Computed values

Q: What does GW (G0W0@r²SCAN) give for ordered In0.6Al0.4As in R3m, no. 160 ([0001] axis strained uniaxially by +4.5%)?
A: The calculated Eg is 0.63 eV.

Q: What does rVV10 give for Sn2ZrSiO6 in R3, no. 146?
A: The second-order elastic constant C13 is 16.20 GPa, the second-order elastic constant C33 is 27.54 GPa, the second-order elastic constant C44 is 13.01 GPa and the polycrystalline Poisson's ratio ν (Hill average) is 0.254.

Task: estimate the DFT-r2SCAN result for Ti4NbCu3 in P4/mmm, no. 123 (remark: doubtful; without LO-TO splitting).
Answer: highest phonon wavenumber at q = 0 (without LO–TO splitting) 280 cm-1

Q: What does TPSS give for ordered In0.5Al0.5Se in C2/m, no. 12?
A: The calculated Eg is 0.00 eV.

Task: estimate the OFR2 result for pyrite PdSe2 (ε_biax = +2.25% in the (001) plane).
Answer: mean atomic volume 20.0 Å³ per atom
When unstrained PdSe2 (Pbca) is measured, the volume is 21.20 Å³/atom (diffraction).

Task: estimate the DFT-r2SCAN result for WN2 in Fd-3m, no. 227 (ε_biax = +3.6% in the (001) plane).
Answer: calculated Eg 0.73 eV

Task: estimate the DFT-r2SCAN result for RbCdIrBrCl5 in P1.
Answer: highest Γ-point phonon frequency of the simulation cell 317.1 cm-1 and RbCdIrCl6–RbCdIrBr6 mixing energy (P312 endmembers as reference) -0.761 meV/atom

Q: What does PBEsol+DMFT give for τ-MnAl in P4/mmm, no. 123 (ε_biax = -2.4% in the (110) plane)?
A: The maximum dynamically screened moment of a d shell in the paramagnetic state is 2.389 Bohr magnetons and the maximum instantaneous local moment of a d shell is 2.846 Bohr magnetons.

Q: What does DFT-r2SCAN give for ZrMoN in Pmn21, no. 31?
A: The ρ_calc is 8.091 g/cm³, the average nearest-neighbour interatomic distance is 2.146 Å, the unit cell dimension a is 3.095 Å, the b-axis length is 5.391 Å, the lattice parameter c is 4.950 Å and the ⟨d⟩ from the Zr site to its 3 NNs is 2.235 Å.

Task: estimate the DFT-r2SCAN result for Ba3BeN2O in P4/mmm, no. 123.
Answer: electron effective mass 0.53 m_e

Q: What does DFT-PBEsol give for La2AuGe in Fm-3m, no. 225?
A: The D(E) averaged from about 0.2 eV below to about 0.2 eV above EF is 1.189 states/eV per atom, the average band velocity magnitude at EF is 2.493 10⁵ m/s, the GH is 13.41 GPa, the polycrystalline Young's modulus (Hill) is 37.81 GPa, the second-order elastic constant C11 is 85.37 GPa and the second-order elastic constant C12 is 61.60 GPa.

Task: estimate the DFT-r2SCAN result for Heusler MnCo2Ge (ε_biax = -3% in the (001) plane).
Answer: D(E) averaged from about 0.2 eV below to about 0.2 eV above EF 0.310 states/eV per atom, average band velocity magnitude at EF 5.400 10⁵ m/s, spin polarization near the Fermi level 82.38 %, maximum local spin moment 3.200 Bohr magnetons, strain energy per atom 19.54 meV/atom and mean in-plane stress σ∥ (positive = tensile) -9.001 GPa
Measurements on unstrained MnCo2Ge (Fm-3m) find an ordered moment of 3.61 μB (for Mn, spin moment, neutron scattering).

Task: estimate the MS2 result for stannite Cu2HgGeS4.
Answer: mean atomic volume 19.8 Å³ per atom
In experiments on it, the volume is 19.84 Å³/atom (diffraction).

Task: estimate the DFT-HSE06 result for Y2TeSeF2 in C2/m, no. 12 (ε_biax = +1% in the (010) plane).
Answer: calculated minimum direct energy gap 1.589 eV

Q: What does DFT-HSE06 give for RbSrCaO6I in R3, no. 146?
A: The calculated Eg is 4.47 eV.

Q: What does rev-vdW-DF2 give for LaLu2Zn in P4mm, no. 99?
A: The D(E) averaged from about 0.2 eV below to about 0.2 eV above EF is 1.058 states/eV per atom and the average band velocity magnitude at EF is 2.948 10⁵ m/s.

Q: What does HLE17 give for Sr3GeN3 in R-3, no. 148?
A: The electron effective mass is 0.79 m_e.

Q: What does DFT-HSE06 give for Cu2O in Fm-3m, no. 225?
A: The calculated Eg is 0.00 eV.
Experimentally, Cu2O (cubic, Pn-3m) has a band gap of 2.17 eV (298 K).

Q: What does DFT-PBEsol give for Hf4NiGa in I422, no. 97?
A: The E_form is -0.35 eV/atom.

Task: estimate the DFT-r2SCAN result for Mg4ZnHgO6 in C2/m.
Answer: mean atomic volume 10.3 Å³ per atom

Q: What does DFT-HSE06 give for cubic BaF2 in Fm-3m, no. 225 (initialized in the C2/m phase)?
A: The calculated minimum direct energy gap is 8.859 eV.
When it is measured, the smallest direct gap is 11.0 eV (far-UV reflectance).

Task: estimate the DFT-HSE06 result for TlInZnSiTe4 in I222, no. 23.
Answer: calculated minimum direct energy gap 0.608 eV

Q: What does DFT-HSE06 give for Mn2VAl3 in P4/mmm, no. 123 (remark: doubtful)?
A: The compression modulus is 99 GPa.

Task: estimate the DFT-PBEsol result for In2PbGeI4Br2 in Cm.
Answer: orientationally averaged effective hole mass (harmonic average) 0.597 m_e, highest Γ-point phonon frequency of the simulation cell 146.2 cm-1 and InGeI2Br–InPbI2Br mixing energy (Cm endmembers as reference) 5.261 meV/atom